Calculated properties

Compound & Space group & System & Method & Remark & Result & measured \\
\hline
Zn2In2S5 & R3m & Cd substituting for Zn (site 1 of 2), 1 in 8 & PET-OMat-S+D3(BJ) (machine-learned potential) & - & substitutional energy 0.39 eV & - \\
orthorhombic Sr$_5$Pb$_3$F & No. 69 & - & vdW-DF3-opt2 & - & D(E) averaged from about 0.4 eV below to about 0.4 eV above E$_F$ 0.608 states/eV per atom & - \\
tetragonal Li$_2$AgAsS$_4$ & No. 121 & - & HSE06 & - & theoretical E$_g$ 2.63 eV & - \\
rhombohedral Mg$_4$ZnSe$_5$ & No. 160 & - & HLE17 & - & theoretical E$_g$ 2.89 eV & - \\
Ti$_2$NiAl$_3$ & - & film with its surfaces parallel to the (10$\bar{1}$0) planes, ~9 Å thick, indexed on the ordered crystal's axes, outermost Al replaced by Cu & HSE12 & - & D(E) averaged from about 0.2 eV below to about 0.2 eV above E$_F$ 0.260 states/eV per atom; spin polarisation of the electronic states near the Fermi level 14.45 %; maximum site-projected spin moment 1.436 μ_B & - \\
orthorhombic MgCd$_2$Hg$_2$Te$_5$ & No. 44 & (010) slab, 6.9 Å thick film & optB88-vdW & - & IP 5.25 eV & - \\
MnFeAlB2 & C2/m & - & PBEsol+DMFT & - & long-time d-shell moment in the paramagnet (maximum over sites) 0.917 μ_B; largest instantaneous d-electron local moment 2.019 μ_B; mass enhancement m*/m 2.194 & - \\
A15 Cr$_3$Rh & - & hafnium dopant on a rhodium site (HfRh), dopant: Hf, 25% & HSE06 & - & D(E) averaged from about 0.4 eV below to about 0.4 eV above E$_F$ 0.837 states/eV per atom & - \\
B2 RhZn & - & (110) slab, 14.7 Å thick film & HSE06 & - & theoretical E$_g$ 0.00 eV & - \\
PtPd6Au2 & C2/m & (100) surface, 16.7 Å film & r2SCAN+SOC & - & workfunction 5.03 eV & - \\
rhombohedral MgCoO$_3$ & No. 148 & (0001) slab, 9.0 Å thick film & optPBE-vdW & - & magnetization M 0.20 μB/atom & - \\
cubic MgLa$_3$O & No. 221 & neutral oxygen-site vacancy (VO), 40-atom supercell, referenced to the pure elements & HSE06 & doubtful: it includes the strain energy of another functional's geometry & formation energy 6.81 eV & - \\
Ni2AgAl3 & P3m1 & Cu substituting for Ni (6-fold site), 1 in 8 & LDA & doubtful: it includes the strain energy of another functional's geometry & substitutional energy 0.71 eV & - \\
tetragonal InAl$_2$BN$_4$ & No. 111 & neutral nitrogen-site vacancy (VN), 32-atom supercell, referenced to the pure elements & PBEsol & doubtful & formation energy 2.53 eV & - \\
orthorhombic Y$_3$Ru$_2$Al$_9$ & No. 71 & gallium dopant on an aluminum site (GaAl) (8-fold site), substituted fraction x = 1/18 & LDA & - & D(E) averaged from about 0.4 eV below to about 0.4 eV above E$_F$ 0.420 states/eV per atom & - \\
O1-NiO$_2$ & - & copper dopant on a nickel site (CuNi), substituted fraction x = 1/9 & rVV10 & - & theoretical gap between the highest occupied and lowest unoccupied levels 0.000 eV & - \\
cubic Cr$_{23}$C$_6$ & No. 225 & - & LDA & - & D(E) averaged from about 0.4 eV below to about 0.4 eV above E$_F$ 0.870 states/eV per atom & - \\
tetragonal RbScO$_2$ & No. 122 & titanium dopant on a scandium site (TiSc), substituted fraction x = 1/8 & HSE06 & - & theoretical largest eigenvalue gap in the neighborhood of the Fermi level 3.484 eV; theoretical gap between the highest occupied and lowest unoccupied levels 1.518 eV; net spin magnetic moment per cell 1 μ_B; maximum site-projected spin moment 0.594 μ_B & - \\
monoclinic PdZrMoSe$_6$ & No. 8 & neutral selenium-site vacancy (VSe) (site 4 of 6), 27-atom supercell, referenced to the pure elements & rVV10 & - & formation energy 0.97 eV & - \\
monoclinic MgMnBi$_2$S$_4$Br$_2$ & No. 12 & phosphorus dopant on a sulfur site (PS) (4-fold site), substituted fraction x = 1/12 & PBEsol+DMFT & not the ground state & long-time d-shell moment in the paramagnet (maximum over sites) 4.797 μ_B; largest instantaneous d-electron local moment 4.818 μ_B & - \\
orthorhombic Au$_2$Ag & No. 63 & neutral silver-site vacancy (VAg), 36-atom supercell & HSE06 & - & D(E) averaged from about 0.4 eV below to about 0.4 eV above E$_F$ 0.231 states/eV per atom & - \\
WTiMo2S8 & Pmm2 & neutral Mo vacancy (site 1 of 2), 24-atom cell & r2SCAN+D3(BJ)-ATM+SOC & - & D(E) averaged from about 0.4 eV below to about 0.4 eV above E$_F$ 0.553 states/eV per atom & - \\
monoclinic Cs$_2$HfF$_4$Cl$_2$ & No. 12 & tellurium dopant on a chlorine site (TeCl), substituted fraction x = 1/8 & HSE12 & - & theoretical largest eigenvalue gap in the neighborhood of the Fermi level 3.205 eV; theoretical gap between the highest occupied and lowest unoccupied levels 1.795 eV; net spin magnetic moment per cell 1 μ_B; maximum site-projected spin moment 0.598 μ_B & - \\
Hf2SnS6 & - & neutral Hf vacancy in a sheet, 36-atom cell, from the pure elements & r2SCAN & - & formation energy 7.68 eV & - \\
cubic MoCr & No. 221 & - & HSE12s & - & D(E) averaged from about 0.2 eV below to about 0.2 eV above E$_F$ 0.295 states/eV per atom; Fermi-surface average of v$_F$ 7.400 10⁵ m/s & - \\
BaBiBS4 & P-1 & substitutional Zn on the B site, 1 in 6 & r2SCAN & - & theoretical largest eigenvalue gap in the neighborhood of the Fermi level 2.006 eV; theoretical gap between the highest occupied and lowest unoccupied levels 0.000 eV & undoped BaBiBS4 (C2/m): band gap 2.34 eV (experimental value quoted from Geng et al.) \\
monoclinic In$_4$Ga$_3$N$_7$ & No. 8 & - & HSE06 & - & theoretical largest eigenvalue gap in the neighborhood of the Fermi level 1.042 eV; theoretical gap between the highest occupied and lowest unoccupied levels 1.042 eV & - \\
orthorhombic Cu$_5$In & No. 65 & (100) slab, 3.8 Å thick film & HSE06 & doubtful & D(E) averaged from about 0.2 eV below to about 0.2 eV above E$_F$ 0.256 states/eV per atom & - \\
Sn2GeSi & P21/m & - & vdW-DF2 & doubtful: it includes the strain energy of another functional's geometry & E$_{form}$ 0.16 eV/atom & - \\
tetragonal TaPt$_4$ & No. 87 & (110) slab, 13.3 Å thick film & r2SCAN+SOC & doubtful: it includes the strain energy of another functional's geometry & γ$_{surf}$ 2.27 J/m2 & - \\
orthorhombic ErSCl & No. 59 & - & BEEF-vdW & - & magnetization M 1.00 μB/atom & - \\
InVSe2 & P-6m2 & (11-20) surface, 8.2 Å film & r2SCAN & - & workfunction 4.70 eV & - \\